Simulation summary

compound & space group & case & expt. & functional & remark & theoretical VBM–CBM gap [eV] \\
\hline
orthorhombic MgP$_2$ & Cmce & - & - & HSE06 hybrid DFT & - & 1.4 \\
Hf2Sn & P63/mmc & - & - & LAK & - & 0.0 \\
tetragonal TiCo$_4$Al$_3$ & P4/mmm & (110) biaxial strain, ε = +1.2% & - & DFT (PBEsol) & - & 0.0 \\
K2TeBrCl5 & I4mm & +2.4% uniaxial strain along [100], other dimensions held & - & B3PW91 & - & 3.5 \\
hexagonal V$_2$GaC & P6$_3$/mmc & uniaxial [1-100] strain of +1% & - & HSE06 hybrid DFT & - & 0.0 \\
tetragonal Ti$_2$MoPd & P4/mmm & - & - & r2SCAN meta-GGA & - & 0.0 \\
trigonal ordered MoPtSe$_{2.5}$Te$_{1.5}$ & P3m1 & - & - & HSE06 hybrid DFT & - & 0.0 \\
rhombohedral ordered Sc$_{0.6}$In$_{0.2}$Al$_{0.2}$N & R3m & - & - & DFT (PBEsol) & - & 0.8 \\
CuAu-ordered GaP$_{0.5}$As$_{0.5}$ & - & (001) biaxial strain, ε = +2% & unstrained GaP0.5As0.5 (alloy, F-43m): band gap = 2.05 eV & GW (G0W0@PBE) & - & 1.3 \\
monoclinic silicon dioxide & P2$_1$ & - & SiO2 (phase not stated): band gap = 9.0 eV (indirect) & DD-PBE0 & - & 10.3 \\
monoclinic GaSeBr$_7$ & Pc & uniaxial [100] strain of -1% & - & HSE06+D3(BJ) & - & 3.1 \\
Ba2IrO6 & Fm-3m & +4.5% biaxial strain in the (110) plane & - & HSE06 hybrid DFT & doubtful: the cell isn't fully relaxed & 0.0 \\
triclinic C$_4$H$_5$N$_3$O$_5$ & P-1 & (001) biaxial strain, ε = -3.6% & - & rVV10 & - & 2.5 \\
CsCl-type iron monosilicide & - & - & FeSi (cubic, P213): band gap = 0.06 eV (approximate, below 100 K; gap closes at higher temperature) & r²SCAN+rVV10 & - & 0.0 \\
rhombohedral nitrogen & R-3c & [1-100], [11-20] shear strain component = +1.2% & N2 (Pa-3): optical gap = 8.5 eV (film, 6 K, VUV absorption) & HSE06+D3(BJ) & - & 9.4 \\
tetragonal Sc$_6$In$_2$CN & P4/mmm & [110], [001] shear strain component = +2.25% & - & DFT (PBEsol) & - & 0.0 \\